Computed values

Task: estimate the HSE12 result for Be2Zn2TeSe3 [Pm, monoclinic].
Answer: volume per atom 21.2 Å3/atom

Task: estimate the B3LYP result for HgInPS [R3m, rhombohedral].
Answer: volume per atom 27.1 Å3/atom

Task: estimate the MACE-MPA-0 (machine-learned potential) result for AgAlS2 [R-3m, rhombohedral].
Answer: volume per atom 20.1 Å3/atom
Measurements on AgAlS2 (P3m1) find a volume of 18.14 Å³/atom (diffraction).

Q: What does PBEsol give for Ca3PbSe4 [Pmmm]?
A: The volume per atom is 26.2 Å3/atom.